Calculated properties

DFT-LDA run on K1 S4 Si1 Yb1 (P21) finished: spin moment of Yb = 0.43 μB
rev-vdW-DF2 run on Ni2Si (Pnma) finished: isotropic shear modulus = 61.0 GPa, isotropic Young's modulus = 166 GPa, isotropic Poisson's ratio = 0.359, elastic constant C11 = 219 GPa, elastic constant C12 = 155 GPa, elastic constant C13 = 148 GPa; vs expt.: Young's modulus 160.88 GPa
PBE+D3 run on CuSiO3·H2O dioptase (remark: in its own antiferromagnetic order) finished: net magnetic moment = 0.00 μB/atom
vdW-DF-cx run on In2 O16 Rb2 Te6 (P-1) finished: formation energy = -1.34 eV/atom
BLYP run on delta-AuSn finished: formation energy = -0.16 eV/atom; vs expt.: formation enthalpy -30.5 kJ/mol (at 273 K, by metal solution calorimetry)
G₀W₀@r2SCAN run on zinc-blende indium antimonide, cell and ions relaxed in r2SCAN+rVV10 finished: calculated least direct gap = 0.32 eV; vs expt.: band gap 0.17 eV (ZnS type, 298 K)
DFT (PBEsol) run on L12 TmPt3 finished: lattice constant a = 4.028 Å; vs expt.: a = 4.04 Å (diffraction)
LAK run on sodium trihydrogen selenite (P21/c), geometry: r2SCAN finished: calculated band gap = 4.81 eV; vs expt.: optical gap 4.95 eV (α, single crystal, 293 K, optical absorption edge)